First-principles data

crystal; space group; experimental value; functional; volume per atom [Å3/atom]
CaGaAlS4; Cmcm, no. 63; -; r2SCAN; 22.8
Zr2Rh5Ge; Pbam, no. 55; -; r2SCAN; 15.2
Cs2LuScS4; P-3m1; -; r²SCAN+rVV10; 26.4
VCrRh; P4/nmm; -; r2SCAN; 13.3
SrBeHf2N4; Cmcm, no. 63; -; r2SCAN; 12.0
Ac2ZnFeO6; C2/m, no. 12; -; r²SCAN+U; 12.5
LiHCl2; Cm, no. 8; -; r²SCAN+rVV10; 19.1
TbNi(SO4)(OH)3; Pnma, no. 62; volume 10.14 Å³/atom (223 K, diffraction); r²SCAN+U; 10.0